{"formula": "As1 Ge1 Sc4 Te2", "sg": "#10", "case": "V_Sc^{0} (next to 2 As, 1 Ge and 3 Te), periodic cell with 32 atoms", "xc": "DFT (LDA)", "DOS near EF (about ±0.4 eV) [states/eV per atom]": 0.256}
{"formula": "Cr3 N2", "sg": "#167", "case": "V_Cr^{0}, periodic cell with 40 atoms", "xc": "MS1", "remark": "doubtful: the cells may be in different spin or electronic states, so their differences needn't come from the stated change", "DOS near EF (about ±0.4 eV) [states/eV per atom]": 0.535}
{"formula": "Cr1 Hf1 Pt6", "sg": "#123", "case": "V_Cr^{0}, periodic cell with 32 atoms", "xc": "DFT (PBEsol)", "DOS near EF (about ±0.4 eV) [states/eV per atom]": 0.859, "spin polarization around the Fermi energy [%]": 40.06, "total spin moment ms of the cell [Bohr magnetons]": 7.249, "maximum site-projected spin moment [Bohr magnetons]": 2.784}
{"formula": "Zr2C (dizirconium carbide)", "sg": "#12", "case": "F_C, site fraction 1/12", "xc": "DFT (r2SCAN)", "DOS near EF (about ±0.4 eV) [states/eV per atom]": 0.598}
{"formula": "Al2 Cu4 Ti1 Zn1", "sg": "#123", "case": "V_Al^{0} (next to 8 Cu and 4 Ti), periodic cell with 32 atoms", "xc": "hybrid DFT (HSE06)", "DOS near EF (about ±0.4 eV) [states/eV per atom]": 0.368}
{"formula": "Au7 Ni1", "sg": "#225", "xc": "DFT (LDA)", "remark": "doubtful: the average over energy may be far from the value at the Fermi level itself, and can even change the other way", "DOS near EF (about ±0.4 eV) [states/eV per atom]": 0.514}
{"formula": "Ni6 Sc1 Si6", "sg": "#191", "xc": "LDA (VWN)", "DOS near EF (about ±0.4 eV) [states/eV per atom]": 0.502}
{"formula": "La3 Ni1 Pt8", "sg": "#166", "xc": "r²SCAN+SOC", "DOS near EF (about ±0.4 eV) [states/eV per atom]": 0.640}
{"formula": "Hf5Ru3", "sg": "P4/mmm", "case": "Ir substituting for Ru (site 1 of 2), 1 in 12", "xc": "MS-PBEl", "DOS near EF (about ±0.4 eV) [states/eV per atom]": 0.694}
{"formula": "As1 Pd2 Te1", "sg": "#14", "xc": "AM05", "DOS near EF (about ±0.4 eV) [states/eV per atom]": 0.477}
{"formula": "Au3 Ti1 Zn2", "sg": "#123", "case": "Li_Zn, site fraction 1/8", "xc": "TASK", "DOS near EF (about ±0.4 eV) [states/eV per atom]": 0.387, "spin polarization around the Fermi energy [%]": 18.89, "total spin moment ms of the cell [Bohr magnetons]": 5.554, "maximum site-projected spin moment [Bohr magnetons]": 1.129}
{"formula": "C1 N1 Ti2", "sg": "#156", "case": "Sn_Ti (site 1 of 6), site fraction 1/24", "xc": "r²SCAN+SOC", "DOS near EF (about ±0.4 eV) [states/eV per atom]": 0.311}
{"formula": "Zr3Ti3GaSb2", "sg": "P-62m", "xc": "hybrid DFT (HSE06)", "DOS near EF (about ±0.4 eV) [states/eV per atom]": 0.287}
{"formula": "As1 La2 Te1", "sg": "#123", "case": "Te_i^{0}, periodic cell with 32 atoms", "xc": "DFT (LDA)", "DOS near EF (about ±0.4 eV) [states/eV per atom]": 0.444}
{"formula": "Zr6RhSb2", "sg": "P31m", "case": "In substituting for Sb, 1 in 6", "xc": "r²SCAN+SOC", "DOS near EF (about ±0.4 eV) [states/eV per atom]": 0.831}
{"formula": "HfZr2NbTe8", "sg": "P-1", "xc": "HSE06+D3(BJ)", "DOS near EF (about ±0.4 eV) [states/eV per atom]": 0.343}
{"formula": "Cu1 Pt1 Sb1", "sg": "#216", "xc": "DFT (r2SCAN)", "DOS near EF (about ±0.4 eV) [states/eV per atom]": 0.461}
{"formula": "Co2B (dicobalt boride)", "sg": "#140", "xc": "DFT (PBEsol)", "DOS near EF (about ±0.4 eV) [states/eV per atom]": 1.055, "spin polarization around the Fermi energy [%]": -47.81, "maximum site-projected spin moment [Bohr magnetons]": 0.970, "experiment": "ordered moment 0.764 μB (for Co, saturation magnetization)"}
{"formula": "ScNi2Cu4", "sg": "I4/mmm", "xc": "DFT (r2SCAN)", "DOS near EF (about ±0.4 eV) [states/eV per atom]": 0.636}
{"formula": "Ag3 Ba2 Bi4 Pd1", "sg": "#115", "xc": "DFT (r2SCAN)", "DOS near EF (about ±0.4 eV) [states/eV per atom]": 0.415}
{"formula": "Cu1 In3 Ni1", "sg": "#156", "case": "V_In^{0} (next to 3 Cu, 6 In and 2 Ni), periodic cell with 30 atoms", "xc": "hybrid DFT (HSE06)", "remark": "doubtful", "DOS near EF (about ±0.4 eV) [states/eV per atom]": 0.247}
{"formula": "Ga1 Te1 Y2", "sg": "#166", "case": "Lu_Y, site fraction 1/14", "xc": "DFT (r2SCAN)", "DOS near EF (about ±0.4 eV) [states/eV per atom]": 0.431}
{"formula": "Cr3 Mn2 V3", "sg": "#47", "case": "Vac_V^{0} (site 2 of 3), periodic cell with 32 atoms", "xc": "hybrid DFT (HSE06)", "DOS near EF (about ±0.4 eV) [states/eV per atom]": 0.521}
{"formula": "AlB2-type vanadium diboride", "sg": "#191", "case": "Ni_V, site fraction 1/8", "xc": "rMS-RPBEl", "DOS near EF (about ±0.4 eV) [states/eV per atom]": 0.380}